Computed values

With r²SCAN0, we obtain for Sc3IrO6 (scandium iridium oxide) (space group R-3, #148) a calculated Eg of 4.9 eV.
Calculations on C6H2I2N2O (space group P2_12_12_1, #19) with r²SCAN+D3(BJ) yield a formation energy per atom of 0.2 eV/atom.
Calculations on WNb3S4Se2Te2 (space group P3m1, #156) with PET-OMat-S (machine-learned potential) (remark: doubtful: it includes the strain energy of another functional's geometry) yield a formation energy per atom of -0.7 eV/atom.
Calculations on VNi2Se6 (vanadium nickel selenide) (space group C2/m, #12) (at the lattice parameters of VNi2Te6) with r²SCAN+rVV10 yield an electronic DOS in a window of about ±0.2 eV centered on the Fermi energy of 0.448 states/eV per atom, a spin polarisation in the vicinity of the Fermi level of 39.43 % and a maximum spin magnetic moment on a single atom of 1.747 μB.
With HSE06, we obtain for Al2Ga3N3As2 (space group C2, #5) ((001) biaxial strain, ε = +3%) a longest Ga bond length in the first coordination shell of 2.038 angstrom and a (001) out-of-plane strain of -2.483 %.
With SOGGA, we obtain for Li2Tl2SiS6 (space group Cc, #9) an electron effective mass m* of 0.34 m_e.
Calculations on MnIn2Al6 intermetallic (space group P-62c, #190) with PBEsol+DMFT yield a largest lasting magnetic moment of any d shell in the paramagnetic regime of 2.657 μB and a max. d-shell μ_inst of 3.045 μB.
With r2SCAN, we obtain for YInCO (space group P6_3mc, #186) an electron effective mass m* of 0.29 m_e.
Calculations on GePbC (space group I41md) with PBEsol yield an electronic DOS in a window of about ±0.2 eV centered on the Fermi energy of 0.481 states/eV per atom.
With HSE06, we obtain for KMgBiCl6 (potassium magnesium bismuth chloride) (space group P312, #149) (under 3 GPa) a volume of 27 Å³/atom.
With PBEsol, we obtain for CuGa2Te4 (copper gallium telluride) (space group I-42m, #121) (relaxed from I-42m) an elastic constant C33 of 50.46 GPa, an elastic constant C44 of 22.60 GPa, a structural energy difference relative to the Fmm2 form of -0.71 meV per atom, a Poisson's ratio (Voigt–Reuss–Hill average) of 0.309, a speed of sound (longitudinal, polycrystalline) of 3.124 km s⁻¹ and a transverse sound velocity vt of the polycrystalline aggregate of 1.642 km s⁻¹.
With HSE06, we obtain for Co4NiPt4Cu intermetallic (space group Cm, #8) (under 4.5 GPa) a net spin moment of 1.0 μB per atom.
With MVS, we obtain for Ca2Ta2O7 (calcium tantalum oxide) (space group Fd-3m, #227) (+0.5% strain applied along the [110] axis) a calculated direct gap Eg,dir of 3.021 eV.
Calculations on BaCaSn2O6 (barium calcium tin oxide) (space group P4/mmm, #123) with rigid-ion Morse (force field) (remark: without LO-TO splitting) yield a highest Γ-point phonon frequency of 800 cm-1.
Calculations on Sc6Sn2S (scandium tin sulfide) (space group P-3m1, #164) with BEEF-vdW yield a volume of 22 Å³/atom.
With r2SCAN, we obtain for Au12Bi3Sb (gold bismuth antimonide) (space group Fmm2, #42) an electronic DOS in a window of about ±0.4 eV centered on the Fermi energy of 0.354 states/eV per atom.
With PBEsol, we obtain for Ti3VMoN5 (space group R3m) a formation energy per atom of -1.5 eV/atom.
With r2SCAN, we obtain for Nb4V2Mo3 intermetallic (space group P-3m1, #164) ((0001) biaxial strain, ε = -2%) a calculated Eg of 0.0 eV.
Calculations on ZrB12 (zirconium boride) (space group Fm-3m, #225) ((001) biaxial strain, ε = +1%) with r2SCAN yield a volume of 8 Å³/atom. In the lab, unstrained ZrB12 (Fm-3m) shows a volume of 7.82 Å³/atom (293 K, diffraction).
Calculations on Hg7Se5Te2 (space group R3m, #160) with Stillinger-Weber (force field) yield a K0 of 48 GPa.
With r²SCAN+rVV10, we obtain for In2ZrCl6 (indium zirconium chloride) (space group P-31m, #162) (under 6 GPa) a volume of 25 Å³/atom.
Calculations on Y4AuZn intermetallic (space group P4/mmm, #123) with MACE-MPA-0 (machine-learned potential) yield a formation energy per atom of -0.4 eV/atom.
Calculations on Ta2Ru5 (space group R-3m) with r²SCAN+SOC yield an electronic DOS in a window of about ±0.2 eV centered on the Fermi energy of 1.150 states/eV per atom.
With HSE06, we obtain for Mg3HfTi2Pt6 (space group Cmmm) (remark: doubtful: it includes the strain energy of another functional's geometry) a formation energy per atom of -1.1 eV/atom.